Simulation summary

formula	space group	system	functional	remark	calculated bandgap energy [eV]	experiment
ZrNbSe	P4/nmm	-	r²SCAN	-	0.00	-
GaAlN2	P3m1	-	HSE06	-	3.92	-
Ca3YbS4	Pm-3m	-	HSE06	-	1.44	-
BiPdTe	P213	-	r²SCAN+rVV10	-	0.00	band gap 0 eV (cobaltite type, a metal, no gap)
ScAlBr6	R3	-	r²SCAN+rVV10	-	3.31	-
boron thiophosphate	I222	-	HSE06	-	3.09	BPS4 (alloy, Ibam): band gap 3.3 eV (UV-vis-NIR spectroscopy)
AgAlGeSe4	I-4	-	HSE06	-	1.42	AgAlGeSe4 (phase not stated): band gap 2.02 eV
CuAlTe2	P-4m2	-	HSE06	-	1.64	CuAlTe2 (I-42d): band gap 2.06 eV (approximate)
MgAl2GeAs4	I-4	-	HSE06	-	1.32	-
PtSiS	Pca21	-	HSE06	-	1.88	-
vacancy-ordered double perovskite rubidium hexabromostannate	-	-	HSE06	-	2.35	-
potassium bismuth sulfide	R-3m	-	G0W0 with spin-orbit coupling	-	1.72	band gap 1.55 eV (powder, diffuse reflectance)
LiZn2GaO4	Pmn2_1	-	HSE06	-	3.71	-
calcium imide	Pnma	-	evGW0	-	4.39	-
BaI4	P2_1/c	-	HSE06	-	2.20	-
LiPt2Hg	P4/mmm	-	PBEsol	-	0.00	-
Na2GeSe3	P2_1/c	-	r²SCAN+rVV10	-	2.16	band gap 2.6 eV (absorption edge in optical transmission)
Na3AlSb2	Ibam	-	DD-r²SCANH with spin-orbit coupling	-	1.32	-
Cs2Rb2MoO5	C2	-	HSE06	-	4.23	-
Cs3Pb2I3Cl4	I4/mmm	-	HSE06	-	2.91	-
Ba2ZrSi2O8	P-3	-	GW (G₀W₀@r²SCAN)	-	6.62	-
Ba2HOBr	Cmme	-	HSE06	-	4.45	-
Ca2CuZn2P3	P6_3/mmc	-	r²SCAN	-	0.43	-
Na5AsS4F2	Amm2	-	GW (G₀W₀@r²SCAN)	-	4.11	-
Tl2SrHfS4	C2/c	start: r²SCAN	GW (G₀W₀@r²SCAN)	-	2.45	-
Cs4Sn2Bi3As	Cm	-	HSE06	-	0.95	-
Ge2SiC3	Cmc2_1	-	an optimally tuned hybrid with spin-orbit coupling	-	3.51	-
xenon dichloride	P2/c	-	HSE06	-	4.11	-
NaHoTi2O6	Pmn2_1	-	r²SCAN	4f levels left out	2.92	-
Zn2VN3	Cmc2_1	-	HSE06	-	2.35	Zn2VN3 (alloy, P63mc): band gap 2.15 eV (film, optical transmittance edge)
CsCu3Te2	C2/m	-	HSE06	-	1.17	-
radium selenide	Cmcm	-	r²SCAN+rVV10	-	2.38	-